DFT results

Crystal  Space group  System  Functional  Remark  Result  experimental value
YInHfTe5  Pm  -  r2SCAN+rVV10  -  volume 33.3 Å³ per atom  -
L-SbOF  Pnma  -  DFT-r2SCAN  -  shear modulus 8 GPa; Young's modulus 21 GPa  -
CrRu4Ga3  I4/mmm  -  DFT-r2SCAN  -  density 10.27 g/cm³; energy above competing phases 2 meV/atom; cohesive energy 4.92 eV/atom; states at Fermi level 0.82 per eV per atom  -
CsInTe2  C2/c  -  r2SCAN+rVV10  -  net magnetic moment 0.00 μB per atom  -
Ca₄NiO₅  R3̄m  -  r2SCAN+U  -  net magnetic moment 0.00 μB per atom  -
Sc₂WC₂  C2/c  -  DFT-r2SCAN  -  formation energy -0.57 eV per atom  -
MgF2  Cmcm  -  DFT-HSE06  -  theoretical band gap 8.27 eV  MgF2 (P42/mnm): band gap = 12.4 eV (reflectance)
Fe₃Ga  Pm3̄n  -  DFT-r2SCAN  -  shear modulus 48 GPa; Young's modulus 130 GPa  -
ordered Zr₀.₂₅Ti₀.₇₅Mn₂  P3m1  (0001) surface plane, NM calculation  DFT-PBEsol  -  surface energy 2.97 J/m²  -
Fe2CrRuO6  R3  -  r2SCAN+U  -  density 5.87 g/cm³; energy above competing phases 72 meV/atom  -
Ca₂C₃  C2/m  -  the learned potential PET-MAD, at its own relaxed structure and not DFT's  -  volume in a learned potential, at its own relaxed structure 14.60 Å³ per atom; formation energy in a learned potential, at its own relaxed structures -0.279 eV per atom; energy above rivals in a learned potential, at its own relaxed structures -138 meV per atom  -
U₂Ir₃Si  P6₃/mmc  -  DFT-r2SCAN  the magnetic order is undecided  net magnetic moment 0.00 μB per atom  -
alpha-As₂Te₃  C2/m  -  rev-vdW-DF2  -  binding energy of chains 441 meV/Å; free chain's energy above the lowest solid 441 meV/Å  -
Zn₃HfO₅  Pca2₁  -  DFT-r2SCAN  -  density 7.36 g/cm³; energy above competing phases 48 meV/atom; cohesive energy 5.09 eV/atom  -
VPd5  Cmmm  -  DFT-r2SCAN  -  volume 14.7 Å³ per atom  -
BaAl2TeO6  P-1  -  DFT-r2SCAN  -  volume 13.7 Å³ per atom  -
P3O6F3  R3m  -  r2SCAN+rVV10  -  net magnetic moment 0.00 μB per atom  -
Au₂AgGa  P1  -  DFT-r2SCAN  -  density 13.42 g/cm³; energy above competing phases 20 meV/atom; cohesive energy 3.27 eV/atom; states at Fermi level 0.25 per eV per atom  -
Sn₂VO₃(BO₃)  P1̄  -  r2SCAN+rVV10  the magnetic order is undecided  largest atomic moment 1.60 μB; magnetisation 0.19 T; lead of parallel spins over the best other order 0.0 meV per magnetic atom  -
PmUSn₃  Immm  -  DFT-r2SCAN  4f moments left out  largest atomic moment 2.53 μB; magnetisation 0.00 T; size of the spin polarisation at Fermi level 0.00 %; lead of parallel spins over the best other order -43 meV per magnetic atom  -
Ba₄TiIr₂O₁₂  P6₃mc  -  DFT-r2SCAN  -  volume 13.9 Å³ per atom  -
Cu5AuSn2  Pmm2  -  DFT-r2SCAN  -  shear modulus 35 GPa; Young's modulus 96 GPa  -
La₂TbTiO₆  Pmc2₁  -  PET-OMat, harmonic, on a structure that the potential relaxed and DFT didn't  -  lowest optical phonon at Γ (negative if imaginary) by a learned potential 30 cm⁻¹; highest phonon at Γ without the LO shift by a learned potential 644 cm⁻¹; lowest phonon among the waves that double the cell (negative if imaginary) by a learned potential 15 cm⁻¹; most imaginary phonon (negative, or 0 if there is none) by a learned potential 0 cm⁻¹; top of the phonon spectrum by a learned potential 662 cm⁻¹; mean phonon frequency by a learned potential 267 cm⁻¹  -
YGe₃N₃  P1  -  DFT-r2SCAN  -  formation energy -0.55 eV per atom  -
YBiS₃  C2/m  -  DFT-r2SCAN  -  net magnetic moment 0.00 μB per atom  -
Nb₃VSe₈  R3m  -  r2SCAN+rVV10  -  gain of a spin spiral over the lowest collinear order 0.0 meV per magnetic atom; twist of the spin spiral 0 ° per nm; angle from collinear of the spiral's nearest spins that turn 0.00 °  -
Mg₂ScN₂H  R3m  -  DFT-r2SCAN  -  shear modulus 60 GPa; Young's modulus 153 GPa  -
Sc₂MoFe₃  R3̄m  -  DFT-r2SCAN  -  density 6.35 g/cm³; energy above competing phases 58 meV/atom; cohesive energy 4.68 eV/atom; states at Fermi level 0.83 per eV per atom  -
UNb3  Fm-3m  -  DFT-r2SCAN  -  formation energy 0.11 eV per atom  -
Ca₄AuSb₃  I4̄2d  -  DFT-r2SCAN  -  theoretical band gap 0.00 eV  -
MgCrC₂O₆  C2/m  -  HSE06+D3  -  theoretical least direct gap 3.45 eV; density 2.91 g/cm³  -
Hf₂VAu  I4/mmm  -  DFT-r2SCAN  -  density 13.29 g/cm³; energy above competing phases 139 meV/atom; cohesive energy 5.41 eV/atom; states at Fermi level 0.88 per eV per atom  -